First-principles data

With DFT (PBEsol), we obtain for Na6MnCl8 in Fm-3m (+3% uniaxial strain along [110]) a largest atomic spin magnetic moment of 4.337 μ_B, an E(ε) − E(0) of 1.887 meV atom⁻¹ and a longitudinal stress in uniaxial tension (+) or compression (−) of 0.863 GPa.
Calculations on orthorhombic CrVO₄ (chromium orthovanadate) in Cmcm (fixed CrPO₄ cell) with DFT (PBEsol) yield a largest atomic spin magnetic moment of 2.644 μ_B. In experiments on unstrained CrVO4 (Cmcm), the ordered moment is 2.1 μB (powder, for Cr, 4.2 K, low-resolution neutron diffraction).
Calculations on Pb3FeTa2O9 in Cm with r2SCAN meta-GGA yield a largest atomic spin magnetic moment of 3.660 μ_B.
With DFT (PBEsol), we obtain for rhombohedral MnO₆PbTi₂ in R3 a largest atomic spin magnetic moment of 4.282 μ_B.